{"formula": "MgCdCo2Ni2In2", "sg": "P-4m2", "case": "at 4 GPa", "xc": "GGA-PBEsol", "volume change [%]": -2.794}
{"formula": "ReTe2Cl12", "sg": "P-1, triclinic", "case": "[001] axis strained by +2.4%, remaining dimensions unchanged", "xc": "B1WC", "calculated band gap [eV]": 2.10}
{"formula": "Sn6SSeTe4", "sg": "Cm, monoclinic", "xc": "PET-MAD-S 1.6 (machine-learned potential)", "incompressibility [GPa]": 29}
{"formula": "U2Ir2Ga", "sg": "P4/mbm", "xc": "GGA-PBEsol", "DOS within ~0.2 eV of EF [states/eV per atom]": 1.879, "spin polarization around the Fermi energy [%]": 30.39, "maximum atom-resolved spin moment [μB]": 0.311}
{"formula": "SrCaLa2Ag2Se6", "sg": "Pm, monoclinic", "xc": "AM05", "calculated band gap [eV]": 1.20}
{"formula": "Sc8C2N2Se3S", "sg": "C2/m, monoclinic", "case": "(001)-plane biaxial strain: -3%", "xc": "r²SCAN", "cell length a [Å]": 11.62, "cell parameter along the b axis [Å]": 6.718, "lattice parameter c [Å]": 7.254, "crystallographic density Dx [g/cc]": 4.721, "mean nearest-neighbor separation [Å]": 2.379, "minimum distance from N to its nearest neighbors [Å]": 2.283}
{"formula": "Ba2Au5Sb2P", "sg": "P-4m2, tetragonal", "xc": "GGA-PBEsol", "calculated band gap [eV]": 0.00}
{"formula": "GeTe2", "sg": "P21/c, monoclinic", "case": "cell parameters taken from SiTe2", "xc": "rev-vdW-DF2", "DOS within ~0.4 eV of EF [states/eV per atom]": 0.308}
{"formula": "In4Ga2P5As", "sg": "P3m1, trigonal", "case": "[1-100] axis strained uniaxially by +3%", "xc": "r²SCAN", "calculated minimum direct band gap [eV]": 0.323}
{"formula": "C6H2B2Cl2Se4", "sg": "P-1, triclinic", "case": "at a pressure of 2 GPa", "xc": "LDA", "calculated minimum direct band gap [eV]": 2.689}
{"formula": "TiIr", "sg": "P4/mmm", "case": "-1.6% uniaxial strain along [001]", "measured": "unstrained TiIr (P4/mmm): volume 14.74 Å³/atom (diffraction)", "xc": "vdW-DF-cx", "volume per atom [Å3/atom]": 14.7}
{"formula": "SrCa3Pt2Pd", "sg": "R-3m, rhombohedral", "case": "R-3m chemical order, 25% hetero-pairs", "xc": "r²SCAN", "DOS within ~0.4 eV of EF [states/eV per atom]": 0.316, "total energy with respect to the R3m configuration with 50% unlike-atom pairs [meV per atom]": 14.14}